Computed values

orthorhombic distrontium silicide (No. 62), biaxial ε∥ = -0.75%, (010) plane; PBE; lattice parameter along the a axis: 8.069 angstrom; length of lattice vector b: 5.179 angstrom; unit-cell parameter c: 9.538 angstrom; calculated density: 3.388 g/cm^3; mean nearest-neighbour (NN) spacing: 3.190 angstrom; shortest Si nearest-neighbour distance: 3.166 angstrom [lab value: Sr2Si (Pnma): a = 8.11, b = 5.15, c = 9.54 Å (diffraction, on the paper's own axes)]